Computed values

## trigonal GeS₂(0001) [P3₂21], film 9.2 angstroms in thickness
LDA results
ionization potential: 6.77 eV

## orthorhombic ordered Mg₀.₅Zn₀.₅O [Pmn2₁], neutral point defect Zn_Mg, 32-atom supercell, elemental reference states
MACE-MPA-0 (machine-learned potential) results
formation energy E_f: 2.38 eV

## Tl2TiF6 [P-3m1], (11-20) surface, 11.8 Å film
PBEsol results
surface energy σ: 0.16 J m-2

## tetragonal CaCoNiAs₂(100) [I4̄m2], film 4.0 angstroms in thickness
PBEsol results
average nearest-neighbour interatomic distance: 2.328 Å
film thickness measured between the outermost atomic centers: 3.088 Å
shortest interatomic distance: 2.222 Å

## trigonal TiS₂ [P3̄m1]
PBE+D3(BJ) results
formation enthalpy: -1.43 eV/atom
observed: formation enthalpy -407.1 kJ/mol (A (low-temperature solid), 298 K)

## NbW2SnS8 [P-6m2], neutral Sn-on-S antisite (site 1 of 4), 36-atom cell, from the pure elements
PET-OMat-S (machine-learned potential) results
remark: doubtful: it includes the strain energy of another functional's geometry
formation energy E_f: 2.44 eV

## monoclinic Sb₂S₃ [C2/m]
PBE+D3(BJ) results
volume: 23.8 Å^3/atom
observed: Sb2S3 (Pnma): volume 24.37 Å³/atom (diffraction)

## CaMg₂Bi₂, slab model of the (112̄0) surface, thickness ≈ 10 Å, N substituted for the outermost Bi
PBE results
average nearest-neighbour interatomic distance: 2.336 Å
thickness d from the bottommost to the topmost atom: 6.769 Å
first-neighbor distance from a substitutional site to the film's host atoms: 2.012 Å

## beta-InGaO₃(100), film 19.1 angstroms in thickness
r2SCAN results
surface energy σ: 0.59 J m-2

## tetragonal GeAlAsSe [P4/mmm]
optB88-vdW results
remark: doubtful: it includes the strain energy of another functional's geometry
formation enthalpy: -0.26 eV/atom

## C54 TiGe₂(010) [Fddd], film 10.7 angstroms in thickness
LDA results
average DOS within approximately ±0.2 eV of the Fermi level: 0.545 states/eV per atom

## wurtzite AgBr(112̄0) [P6₃mc], film 4.4 angstroms in thickness
PBEsol results
ionization potential: 5.87 eV
observed: AgBr (Fm-3m): ionisation energy 6 eV (photoemission threshold)

## cubic ordered LiI₀.₂₅Cl₀.₇₅ [Pm3̄m]
PBEsol results
volume: 19.1 Å^3/atom

## orthorhombic TlPbI₃ [Cmcm]
PBE results
average high-frequency dielectric constant: 6.191
mean long-wavelength refractive index: 2.488

## TiWO5 [Pmn21], (100) surface, 7.6 Å film
r2SCAN results
surface energy σ: 0.57 J m-2

## β-NaFeO2-type MgSiN₂(100), film 10.6 angstroms in thickness
PBE0@PBE results
computed direct band gap: 4.262 eV
observed: MgSiN2 (Pna21): smallest direct gap 6.35 eV (film, optical transmittance)

## monoclinic HfVSe₄ [P2/m], 2D sheet, 2L
LDA results
total magnetic moment per atom: 0.15 μB per atom

## HfN [Immm]
PBEsol results
average DOS within approximately ±0.4 eV of the Fermi level: 0.303 states/eV per atom

## beta-cristobalite SiO₂(110) [I4̄2d], film 7.1 angstroms in thickness
PBEsol results
electron affinity (EA): 4.47 eV
observed: SiO2 (amorphous): electron affinity 0.9 eV (300 K, approximate)

## orthorhombic ordered Zr₀.₅Ti₀.₅N(001) [Pmmn], film 12.4 angstroms in thickness
PBEsol results
surface energy σ: 2.95 J m-2

## B1 NaH(001), film 7.2 angstroms in thickness
rSCAN results
ionization potential: 4.44 eV

## O3-NaScO₂ [R3̄m], point defect Pb_Sc, 1 in every 7 substituted
LDA results
total spin magnetic moment of the cell: 0.926 Bohr magnetons
largest on-site spin moment: 0.211 Bohr magnetons

## orthorhombic NiCu₃ [Pmmm]
PBE results
remark: doubtful
average DOS within approximately ±0.2 eV of the Fermi level: 0.529 states/eV per atom

## tetragonal VF₂ [P4₂/mnm], point defect H_F, +0.5% biaxial strain in the (001) plane, 1/16 doping
PBEsol results
length of lattice vector a: 4.756 Å
c-axis lattice parameter: 3.190 Å
avg. dopant–NN distance (3 neighbors): 1.933 Å
ΔV_atom/V_atom: -1.243 %

## orthorhombic ordered Sn₀.₅Ge₀.₅Se [Pmn2₁]
rVV10 results
G_Hill: 14.99 GPa
Young's modulus (Voigt–Reuss–Hill average): 38.26 GPa
Voigt-Reuss-Hill Poisson ratio ν_VRH: 0.276

## cubic Mg₃As₂ [Pn3̄m]
PW91 results
formation enthalpy: -0.50 eV/atom
observed: Mg3As2 (cubic, Ia-3): formation enthalpy -421 kJ/mol, or -0.873 eV/atom

## tetragonal Cu₂Sb [P4/nmm]
WC results
remark: doubtful: it includes the strain energy of another functional's geometry
formation enthalpy: 0.03 eV/atom
observed: formation enthalpy -12.6 kJ/mol (298 K)

## trigonal WSiC₂ [P3m1], point defect Ta_W (site 1 of 2), 1 in every 8 substituted
LAK results
average DOS within approximately ±0.4 eV of the Fermi level: 0.300 states/eV per atom

## rhombohedral Y₃ScO₆ [R3]
PBE results
length of lattice vector a: 5.696 Å
c-axis lattice parameter: 14.92 Å
density: 4.844 g/cm³
average nearest-neighbour interatomic distance: 2.178 Å
average distance between Y and its 6 nearest neighbours: 2.299 Å

## YRu2Si2 [I4/mmm], (100) surface, 6.2 Å film
rev-vdW-DF2 results
remark: doubtful: it includes the strain energy of another functional's geometry
surface energy σ: 2.44 J m-2

## orthorhombic Cd₂ZnS₂Se(010) [Imm2], film 12.2 angstroms in thickness
Stillinger-Weber (force field) results
surface energy σ: 0.93 J m-2

## NbNi3 [Pmmn], (100) surface, 8.4 Å film
PBEsol results
E_vac − EF: 4.86 eV